First-principles data

W2TaZrSi8 [C222] by r2SCAN → average DOS within approximately ±0.4 eV of the Fermi level 0.287 states/eV per atom
AlCuAg(11-20) [P3m1], film thickness 5.6 Å by PBEsol → E_surf 1.2 J/m2
Pd3BiSbSe2 [C2/m] by LDA → average DOS within approximately ±0.4 eV of the Fermi level 0.346 states/eV per atom
3R-MoS2 [R3m], sheet, 3 layers by rSCAN (remark: doubtful) → ionisation energy 5.6 eV [measured: MoS2 (2H monolayer, P63/mmc): ionisation energy = 6.02 eV (monolayer, UPS)]
Al3GaTi4 [Pmmm], Zr substitutional on Ti, substitution level 1/16 by PBE → average DOS within approximately ±0.4 eV of the Fermi level 0.849 states/eV per atom
MoWC2 [P-3m1], B substitutional on C, substitution level 1/18 by PBE → average DOS within approximately ±0.4 eV of the Fermi level 0.337 states/eV per atom
TlMoCs2F6(110) [Fm-3m], film thickness 13.5 Å by r2SCAN → E_vac − E_CBM 1.8 eV
HfZrSi2 [Pmn21], (100) surface, 7.5 Å film by PET-OMAD-S (machine-learned potential) → E_surf 2.0 J/m2